HISS predicts that YNbO4 (#13) (+2.4% strain along [100], no Poisson relaxation) has a calculated minimum direct band gap of 6.274 eV, a strain energy of 7.223 meV atom⁻¹ and a uniaxial tensile stress (negative in compression) of 7.911 GPa. Experimentally, YNbO4 (C2/c) has an optical gap of 4.4 eV (at an unstated temperature, from Tauc plots of transmittance, on a single crystal).
DFT-r2SCAN predicts that chalcopyrite ZnSiP2 has a calculated minimum direct band gap of 1.566 eV. In the lab, it shows a smallest direct gap of 3.03 eV (80 K, thermoreflection).
DFT-HSE06 predicts that TlGa3Al2Sb6 (#156) has a calculated minimum direct band gap of 0.228 eV.
DFT-HSE06 predicts that In2Al3P3Sb2 (#160) has a calculated minimum direct band gap of 0.464 eV and a direction-averaged hole mass m_h (harmonic mean) of 0.218 m_0.
PBE0+SOC predicts that SbPO2F6 (P-1) has a calculated minimum direct band gap of 7.739 eV.
DFT-PBEsol predicts that NaAl2BiO6 (#146) (at the lattice parameters of NaTi2BiO6) has a calculated minimum direct band gap of 0.549 eV.
B1WC gives Mg2Zn2S3Se (R3m) a calculated minimum direct band gap of 2.842 eV.
optPBE-vdW predicts that Ba2CaPbS4 (P2/m) has a calculated minimum direct band gap of 2.466 eV.
DFT-HSE06 gives ordered Rb0.5K1.5Se (#115) a calculated minimum direct band gap of 2.918 eV.
r2SCAN+rVV10 predicts that Ba4S3O (#12) (at the lattice parameters of Ra4S3O) has a calculated minimum direct band gap of 2.487 eV.
DD-PBE0 gives CdZnS2 (P3m1) (+2% biaxial strain in the (0001) plane, other dimensions held) a calculated minimum direct band gap of 2.438 eV.
HLE16 gives MoW2N6 (#21) (pressurized to 0.5 GPa) a calculated minimum direct band gap of 0.598 eV.
DFT-r2SCAN gives NaCl-type MgSe (-4.5% [111] uniaxial strain) a calculated minimum direct band gap of 3.197 eV. In the lab, unstrained MgSe (zinc blende, F-43m) shows a band gap of 4.05 eV (300 K).
MN15 predicts that double perovskite Ba2ScNbO6 (#225) has a calculated minimum direct band gap of 6.052 eV.
M06-SX predicts that Y2PbSnO6 (#148) (at the lattice parameters of La2PbSnO6) has a calculated minimum direct band gap of 4.326 eV.
DFT-HSE06 gives GaAl2Sb3 (#157) a calculated minimum direct band gap of 1.153 eV.
HISS+SOC gives orthorhombic Ta3N5 a calculated minimum direct band gap of 3.063 eV.
DFT-HSE06 gives ScYSe3 (#11) (at the lattice parameters of ScBiSe3) a calculated minimum direct band gap of 2.118 eV.
N12-SX gives Zn2Cd2SeTe3 (#38) a calculated minimum direct band gap of 1.378 eV.
DFT-HSE06 predicts that SrScF5 (#2) has a calculated minimum direct band gap of 7.868 eV.
LDA (VWN) predicts that Sc2O3 (#194) (at the lattice parameters of In2O3) has a calculated minimum direct band gap of 2.973 eV. In experiments on unstrained Sc2O3 (Ia-3), the band gap is 5.7 eV.
DFT-HSE06 gives MgHg3SeTe3 (#160) ((0001)-plane biaxial strain: +0.8%) a calculated minimum direct band gap of 0.222 eV, a strain energy of 0.998 meV atom⁻¹ and an average in-plane normal stress (+ tensile, − compressive) of 0.594 GPa.
DFT (LDA) predicts that CaZn3S2Se2 (#38) has a calculated minimum direct band gap of 1.054 eV.
mBEEF predicts that CaMg2P2O8 (P-3) has a calculated minimum direct band gap of 5.850 eV.